{"compound": "Ti₃CN₂", "space_group": "No. 71", "method": "PET-OMat-S (machine-learned potential)", "volume [A^3/atom]": 9.8}
{"compound": "SnSi7C8", "space_group": "P3m1", "method": "MACE-MPA-0 (machine-learned potential)", "volume [A^3/atom]": 11.2}
{"compound": "intermetallic RhCo", "space_group": "No. 164", "system": "+0.5% uniaxial deformation along [112̄0]", "method": "DFT-PBE", "cell parameter a [Å]": 2.654, "c-axis lattice parameter [Å]": 8.379, "D_calc [g cm⁻³]": 10.48, "mean nearest-neighbor separation [Å]": 2.522, "shortest Rh nearest-neighbour distance [Å]": 2.585, "largest Rh–ligand distance in the first coordination shell [Å]": 2.761}
{"compound": "hafnium zirconium tin sulfide (Hf₂ZrSnS₈)", "system": "2D slab", "method": "DFT (LDA)", "ionisation energy [eV]": 6.63}
{"compound": "LiAgH₂O₂", "space_group": "No. 28", "method": "PW91", "CBM effective mass [m_0]": 1.31}
{"compound": "ScGe₂SbTe₅", "space_group": "No. 156", "system": "[112̄0] axis strained by +1%, remaining dimensions unchanged", "method": "rev-vdW-DF2", "CBM effective mass [m_0]": 0.30}
{"compound": "Ga6N5P", "space_group": "Cm", "method": "MACE-MPA-0 (machine-learned potential)", "bulk elastic modulus [GPa]": 110}
{"compound": "rhenium molybdenum oxide (ReMoO₆)", "space_group": "No. 65", "system": "lattice fixed to that of WMoO₆", "method": "DFT (r2SCAN)", "remark": "doubtful", "DOS within ~0.4 eV of EF [states/eV per atom]": 0.212}
{"compound": "barium lead phosphide (BaPbP)", "space_group": "No. 187", "system": "lattice fixed to that of SrPbP", "method": "DFT-PBEsol", "DOS within ~0.2 eV of EF [states/eV per atom]": 0.395, "avg. Fermi velocity vF [10⁵ m/s]": 6.144}
{"compound": "iron trigallide", "space_group": "No. 136", "system": "lattice fixed to that of OsGa₃", "method": "DFT (r2SCAN)", "mean nearest-neighbor separation [Å]": 2.463, "avg. NN distance at the Fe site (9 neighbors) [Å]": 2.566}
{"compound": "MoSSe", "space_group": "No. 8", "system": "(100) in-plane biaxial strain of -3.6%, no out-of-plane cell relaxation", "method": "GFN1-xTB (tight binding)", "direction-averaged hole mass mh (harmonic mean) [m_0]": 1.149}
{"compound": "Ge₄N₄SO", "space_group": "No. 8", "method": "DFT-PBE", "direction-averaged hole mass mh (harmonic mean) [m_0]": 2.124}
{"compound": "scandium phosphide", "space_group": "No. 194", "method": "DFT-PBEsol", "D_calc [g cm⁻³]": 2.813, "mean nearest-neighbor separation [Å]": 2.581, "cell parameter a [Å]": 4.471, "c-axis lattice parameter [Å]": 5.177, "avg. NN distance at the Sc site (4 neighbors) [Å]": 2.583, "measured": "ScP (Fm-3m): density = 3.364 g/cm³ (X-ray)"}
{"compound": "magnesium metasilicate", "space_group": "No. 8", "method": "MACE-MPA-0 (machine-learned potential)", "volume [A^3/atom]": 10.9, "measured": "MgSiO3 (Pbca): volume = 10.41 Å³/atom (diffraction)"}
{"compound": "magnesium cadmium zinc oxide (MgCdZn₂O₄)", "space_group": "No. 156", "system": "-0.75% isotropic strain within the (0001) plane", "method": "DFT-PBEsol", "CBM effective mass [m_0]": 0.14}
{"compound": "indium gallium aluminum arsenide (InGa₂AlAs₄)", "space_group": "No. 115", "system": "[100] axis strained by -3.6%, remaining dimensions unchanged", "method": "DFT-PBEsol", "mean nearest-neighbor separation [Å]": 2.444, "shortest As nearest-neighbour distance [Å]": 2.417, "largest As–ligand distance in the first coordination shell [Å]": 2.579}